DFT results

Calculations on trigonal TiSi<sub>4</sub>C<sub>5</sub> (P3m1) with GFN1-xTB (tight binding) yield a calculated electronic band gap of 0.57 eV.
Calculations on TiW (Fd-3m) (on the lattice of VW) with r2SCAN+SOC yield an electronic DOS in a window of about ±0.2 eV centered on the Fermi energy of 1.305 states/eV per atom and a mean carrier speed at the Fermi energy of 4.501 10⁵ m/s.
Calculations on orthorhombic MgAg<sub>3</sub> (Pmmm) with PBEsol yield a lowest zone-center optical phonon frequency (negative if imaginary) of 85.81 cm^-1, a λ<sub>e</sub>-ph of 0.187 and an electronic mean free path ℓ at 300 K of 29.07 nm.
With HSE06+D3(BJ), we obtain for trigonal WTiSe<sub>3</sub>Te (P3m1) (-4.5% biaxial strain in the (0001) plane) an electronic DOS in a window of about ±0.4 eV centered on the Fermi energy of 0.245 states/eV per atom, an elastic strain energy of 43.40 meV atom⁻¹ and a mean in-plane normal stress in the tension-positive convention of -7.882 GPa.
Calculations on hexagonal V<sub>4</sub>In<sub>3</sub> (P6/mmm) with HSE03 (remark: not the ground state; doubtful) yield a lowest zone-center optical phonon frequency (negative if imaginary) of -120.2 cm^-1.
Calculations on Na2MnSnS4 (I-4) (+1% biaxial strain in the (001) plane) with PBE0 yield a calculated electronic band gap of 3.72 eV. In experiments on unstrained NaSn0.5Mn0.5S2 (alloy, trigonal, R-3m), the band gap is 0.7 eV.
Calculations on Pd5Ag3 (Cmmm) (+1.6% uniaxial strain along [010]) with EAM (force field) yield an atomic volume of 15.5 Å^3/atom.
Calculations on rhombohedral V<sub>2</sub>O<sub>3</sub> (+2.4% uniaxial strain along [0001], other dimensions held) with r2SCAN+rVV10 yield an electronic DOS in a window of about ±0.2 eV centered on the Fermi energy of 0.484 states/eV per atom, a spin polarization near E<sub>F</sub> of 100 % and a largest local magnetic moment (spin contribution) of 1.670 μB. Experiment gives unstrained V2O3 (R-3c) an ordered moment of 1.2 μB (for V).
With PET-MAD-S 1.6 (machine-learned potential), we obtain for tetragonal NbTiSi (I4/mmm) an atomic volume of 15.7 Å^3/atom.
With HISS, we obtain for RhAs (P63/mmc) a lowest zone-center optical phonon frequency (negative if imaginary) of 82.07 cm^-1.
Calculations on VPd2 (Immm) (-2.4% uniaxial strain along [001]) with PBEsol yield an atomic volume of 13.7 Å^3/atom. Measurements on unstrained VPd2 (Immm) find a volume of 14.18 Å³/atom (diffraction).
With r2SCAN, we obtain for tetragonal Si<sub>2</sub>CGe (P-4m2) (at 7.5 GPa) an atomic volume of 14.3 Å^3/atom.
With PBEsol, we obtain for ScAlN2 (R-3m) (-0.8% uniaxial strain along [11-20]) a lowest zone-center optical phonon frequency (negative if imaginary) of 214.6 cm^-1, an orientation-averaged phonon thermal conductivity at 300 K of 28.59 W/mK, a phonon thermal conductivity perpendicular to the c-axis at 300 K of 28.74 W/mK, a c-axis lattice thermal conductivity at 300 K of 28.30 W/mK and an average lattice thermal conductivity of the isotopically pure crystal at 300 K of 28.60 W/mK.
Calculations on Zr2InAl (P4/mmm) with HSE06 yield an atomic volume of 20.5 Å^3/atom.
With LDA, we obtain for orthorhombic ordered Ta<sub>0.5</sub>Nb<sub>0.5</sub>Mo<sub>4</sub> (Cmmm) an electronic DOS in a window of about ±0.2 eV centered on the Fermi energy of 0.504 states/eV per atom.
With PBEsol, we obtain for Sr2MgAu (R3m) a second-order elastic constant C<sub>13</sub> of 12.86 GPa, a second-order elastic constant C<sub>33</sub> of 20.77 GPa, a second-order elastic constant C<sub>44</sub> of 7.93 GPa, an isotropically averaged Drude plasma energy of 3.778 eV, an intraband plasma energy for polarisation parallel to the basal plane of 3.884 eV and a Drude plasma energy ħω_p along the c axis of 3.558 eV.
With HISS, we obtain for orthorhombic SrSnO<sub>3</sub> (Cmcm) (remark: without LO-TO splitting) a maximum zone-center phonon frequency (no LO-TO splitting) of 727 cm^-1.
Calculations on pyrite-type TiO<sub>2</sub> (Pa-3) with PBEsol yield a formation energy per atom of -2.92 eV atom⁻¹. As measured, TiO2 (P42/mnm) has a formation enthalpy of -943.9 kJ/mol (298 K, CODATA review of thermochemical data).
Calculations on cubic HfMn<sub>4</sub>Zn (F-43m) with LDA (remark: doubtful: it includes the strain energy of another functional's geometry) yield a formation energy per atom of -0.10 eV atom⁻¹.
With r2SCAN, we obtain for Ti2Pd (P4/nmm) a calculated electronic band gap of 0.00 eV.
Calculations on orthorhombic Cs<sub>2</sub>VI<sub>3</sub>F (Immm) with HSE06 yield a largest local magnetic moment (spin contribution) of 2.482 μB.
Calculations on AgScZr2 (Pmm2) (on the lattice of MgScZr2) with SCAN yield a calculated electronic band gap of 0.00 eV.
Calculations on tetragonal MnMoAl (P4/nmm) with PBEsol+SOC yield an electronic DOS in a window of about ±0.2 eV centered on the Fermi energy of 0.853 states/eV per atom.
Calculations on monoclinic NbMoNi<sub>4</sub>Si<sub>6</sub> (Pm) with MACE-MPA-0 (machine-learned potential) (remark: doubtful: it relaxed to a cell whose proportions differ from the given one's by over 8%) yield a bulk modulus B<sub>0</sub> of 162 GPa.